Simulation summary

GGA-PBE gives CrHSeS [Imma] a heat of formation of -0.39 eV/atom.

r²SCAN predicts that Ca2SrCl6 [C2/c] has a total magnetic moment per atom of 0.00 μB/atom.

HSE predicts that Ag3VO4 [R3m] has a calculated band gap E_g of 1.96 eV.

When CuYBaTe3 (Cmcm) is measured, the volume is 30.44 Å³/atom (diffraction). HSE predicts that CuYBaTe3 [Cmcm] has an average volume per atom of 31.5 Å3/atom.

GGA-PBE predicts that GaNiZr [P-62m] has a density of 7.66 g/cc, an energy above the convex hull of competing phases of -83 meV per atom, a cohesive energy E_c of 5.19 eV/atom and a N(E_F) of 0.34 per eV per atom.

HSE gives calcium hydroxychloride (Ca(OH)Cl) [P63mc] a calculated band gap E_g of 6.95 eV.

r2SCAN+U+rVV10 gives MoRuCl6 [C2] (remark: the magnetic order is undecided) a total magnetic moment per atom of 0.00 μB/atom.

GGA-PBE predicts that ZrIr3B4 [P63/m] has an average volume per atom of 11.1 Å3/atom.

r²SCAN gives AgKO2 [Pmmm] a modulus of elasticity in shear of 24 GPa and a Young's modulus of 63 GPa.

r²SCAN predicts that Fe4Th3Si4 [I4/mmm] (NM calculation) has a density of 8.96 g/cc, a cohesive energy E_c of 5.51 eV/atom and a N(E_F) of 0.425 per eV per atom.

RPBE predicts that PdZrF6 [R-3] (compare: mixture) has a bandgap computed using the RPBE functional of 1.64 eV.

PBEsol+DMFT at 600 K with U = 6.6 eV and a fixed double counting, paramagnetic gives Pt4Co5Lu [I4/mmm] (u: 6.6, double counting: fixed, kelvin: 600) a paramagnetic DMFT band gap of 0.0 eV, a mass enhancement m*/m from DFT+DMFT of 3.5, a DMFT Sommerfeld coefficient C_el/T per formula unit of 290.2 mJ/(mol K²), a maximum persistent local magnetic moment along one axis in the paramagnetic state (DMFT) of 1.3 μ_B and a maximum instantaneous local moment along a single axis (DMFT) of 1.81 μ_B.

Measurements on TeO2 (P41212) find a formation enthalpy of -78 kcal/mol, or -1.13 eV/atom (298 K). r2SCAN+D4 predicts that tellurium dioxide (TeO2) [Pnma] has a heat of formation of -1.03 eV/atom.

r²SCAN predicts that LaLiRb2H6 [Fm-3m] (NM calculation) has a heat of formation of -0.28 eV/atom.

r2SCAN+D4 gives iodine trifluoride (IF3) [Pnma] a heat of formation of -1.43 eV/atom.

r2SCAN+rVV10 gives HfBaCl6 [R-3] an average volume per atom of 29.3 Å3/atom.